Compound  Space group  System  Theory  Result  measured
kesterite Cu$_{2}$HgSnSe$_{4}$  -  -  DFT-r2SCAN  density 6.402 g/cm³; mean distance to the nearest neighbour 2.467 Å; lattice constant a 5.813 Å; lattice constant c 11.70 Å; mean distance from the Hg site to its 4 nearest neighbours 2.680 Å  Cu2HgSnSe4 (tetragonal, I-42m): density = 6.45 g/cm³
Pb$_{3}$Hg$_{2}$S$_{4}$Te  #44  at the lattice parameters of Cd$_{3}$Hg$_{2}$S$_{4}$Te  DFT-r2SCAN  mean electron mass 0.42 electron masses  -
SnGeS2Se2  -  sheet  DFT (LDA)  electron affinity 5.89 eV  -
Co2C  Pnnm  -0.75% uniaxial strain along [100]  DFT-r2SCAN  lattice constant a 4.290 Å; lattice constant b 4.341 Å; lattice constant c 2.865 Å; density 8.082 g/cm³; mean distance to the nearest neighbour 1.882 Å; shortest distance from Co to its first shell of neighbours 1.882 Å  Co2C (Pnnm): a = 4.447, b = 4.371, c = 2.897 Å (X-ray powder diffraction, on the paper's own axes); unstrained Co2C (Pnnm): density = 7.67 g/cm³ (X-ray density)
Ti$_{2}$NbMn$_{3}$  #123  -0.75% uniaxial deformation along [001]  DFT-r2SCAN  volume 13.4 Å³ per atom  -
MoCu  #166  -  PET-OMAD-S (machine-learned potential)  energy relative to the Pmma structure 98.05 meV/atom  -
ZrTiV3Pt  R3m  -  PET-OMat-S (machine-learned potential)  elastic constant C44 63.26 GPa; Poisson's ratio (Hill average) 0.348; longitudinal speed of sound in a polycrystal 5.340 km/s; transverse speed of sound in a polycrystal 2.579 km/s; elastic Debye temperature 342.2 K  -
Pu$_{2}$O$_{2}$Te  #164  -  DFT (LDA)  largest spin moment on one atom 4.587 μB  -